Simulation summary

In2Ga2TeSeS2 in Cm; PBEsol+D3(BJ); volume: 25.6 Å³ per atom
ordered In<sub>0.5</sub>Ga<sub>0.5</sub>N in R3m; PBEsol (remark: without LO-TO splitting); top optical phonon: 682 cm⁻¹
ordered CaSe<sub>0.5</sub>Te<sub>0.5</sub> in P-6m2; PBEsol; energy of formation: -1.65 eV per atom
HfTi<sub>2</sub>Cu<sub>3</sub> in P-3m1; r2SCAN+D3(BJ); volume: 14.9 Å³ per atom
BiBr<sub>3</sub> in C2/m; vdW-DF2; volume: 39.0 Å³ per atom [measured: volume = 36.37 Å³/atom (diffraction)]
SrAuSn in P4/nmm, fixed SrRhSn cell; PBEsol; Drude plasma energy (mean over directions): 3.308 eV; Drude plasma energy (in the basal plane): 3.653 eV; Drude plasma energy (along c): 2.476 eV; resistivity times mean free path, ρλ (mean over directions): 18.22 10⁻¹⁶ Ω m²; resistivity times mean free path, ρλ (in the basal plane): 14.72 10⁻¹⁶ Ω m²; resistivity times mean free path, ρλ (along c): 34.73 10⁻¹⁶ Ω m²
CaH<sub>4</sub>O<sub>2</sub>BrCl in Cm, fixed SrH<sub>4</sub>O<sub>2</sub>BrCl cell; MS1; theoretical smallest direct gap: 5.393 eV
ScTiCo<sub>4</sub> in F-43m; AM05; density of states within about 0.2 eV of the Fermi level: 1.126 states/eV per atom
CdSiF<sub>6</sub> in R-3; PET-MAD-S 1.6+D3(BJ) (machine-learned potential); volume: 12.0 Å³ per atom
marcasite-type OsSb<sub>2</sub>; HSE06; theoretical band gap: 0.90 eV [measured: band gap = 0.2 eV]
MgPt<sub>2</sub>In in Fm-3m; SevenNet-0 (machine-learned potential) (remark: without LO-TO splitting); top optical phonon: 214 cm⁻¹
Bi<sub>2</sub>Pt in Fm-3m; optB88-vdW; theoretical band gap: 0.00 eV [measured: Bi2Pt (phase not stated): band gap = 0 eV (a metal, no gap)]
CrN in P-62m; HSE06; theoretical band gap: 0.00 eV
Ca<sub>2</sub>RuIrGaSi in Pmm2, shear strain of +4.5% between the [010] and [100] directions; PET-MAD-S 1.6 (machine-learned potential) (remark: without LO-TO splitting); top optical phonon: 364 cm⁻¹
CdBe<sub>4</sub>S<sub>2</sub>Se<sub>3</sub> in Imm2; HSE06; energy of formation: -0.93 eV per atom
CsBrF2 in C2/m; r2SCANh; volume: 31.0 Å³ per atom